Calculated properties

Ni5Pt4 [I4/mmm, No. 139] | r2SCAN meta-GGA | theoretical density: 15.41 g/cm^3 | energy above the convex hull of competing phases: 24 meV/atom | cohesive energy Ec: 5.21 eV/atom | N(EF): 1.22 per eV per atom
TaVO5 [Pnma] | r2SCAN meta-GGA | elongation of the Wulff polyhedron: 1.184 | flatness of the Wulff polyhedron: 1.18 | Wulff area fraction of the main facet family: 56 % | weighted surface energy of the Wulff shape: 0.65 J/m² | nanoparticle formation energy (size 5 nm): -2.736 eV/atom | sphericity of the Wulff shape: 0.82
PdBi3 (310) surface [Im-3, No. 204] | r2SCAN meta-GGA | surface energy per unit area: 0.5 J/m²
ZrW2O8 (zirconium tungstate) [C2/c, No. 15], face: (1 1 0) | a search for surface states (r2SCAN) | theoretical combined extension of occupied and unoccupied surface states into the gap: 0.65 eV | theoretical band gap narrowing due to occupied surface states: 0.63 eV | theoretical extent of unoccupied surface states into the band gap: 0.02 eV
AgAsSe3F6 [C2/m, No. 12] | r2SCAN+rVV10 | cell volume per atom: 17 Å³/atom; vs experiment: volume = 17.28 Å³/atom (173 K, diffraction)
La2Pd6P3 (21-31) surface [P-62m, No. 189] | DFT (PBEsol) | surface energy per unit area: 1.4 J/m²
La2InSi2 [Pbam] | r2SCAN meta-GGA | elastic shear modulus: 39 GPa | elastic modulus: 98 GPa
Ti2CuGa (001) surface [P4/mmm, No. 123] | r2SCAN meta-GGA | surface energy per unit area: 2.2 J/m²
Sc3Ir4Zn (104) surface [P4/mmm, No. 123] | DFT-LDA | surface energy per unit area: 2.3 J/m²
Co3Ta4Se12 [P-1] | r2SCAN+rVV10 | formation energy from the elements: -0.7 eV/atom
TaMo2 (101) surface [I4/mmm, No. 139] | r2SCAN+rVV10 | surface energy per unit area: 3.8 J/m²
LaPd2Ge (101) surface [Pnma, No. 62] | r2SCAN meta-GGA | work function φ: 2.9 eV
TaBe3 [R-3m, No. 166], no spin | r2SCAN meta-GGA | cell volume per atom: 10 Å³/atom
Ca2HfO4 [Pbca, No. 61] | r2SCAN meta-GGA | theoretical density: 5.57 g/cm^3 | energy above the convex hull of competing phases: 37 meV/atom | cohesive energy Ec: 6.62 eV/atom
CaMnGe2O6 [C2/c, No. 15] | r2SCAN+U | elastic shear modulus: 47 GPa | elastic modulus: 123 GPa
PtAu3Ga8 (110) surface [Pm-3m, No. 221] | the study of adsorption in HSE06+D4 (starting from r2SCAN's structures) | CO adsorption energy (HSE06+D4): -1.10 eV